We ran SevenNet-l3i5 (machine-learned potential) on orthorhombic Pt$_{3}$Cd$_{3}$Ga$_{2}$ in Pmm2 and found that its volume is 18.9 Å³/atom.
When trigonal ordered AlP$_{0.5}$Sb$_{0.5}$ in P3m1 is calculated with vdW-DF-C09, the volume is 25.0 Å³/atom.
We ran DFT (PBE) on Si2N2O in Cmc21 and found that its volume is 12.2 Å³/atom. Experimentally, it has a volume of 11.82 Å³/atom (diffraction).
We ran Stillinger-Weber (force field) on rhombohedral ordered Cd$_{0.5}$Hg$_{0.5}$S$_{0.5}$Te$_{0.5}$ in R3m and found that its volume is 29.1 Å³/atom.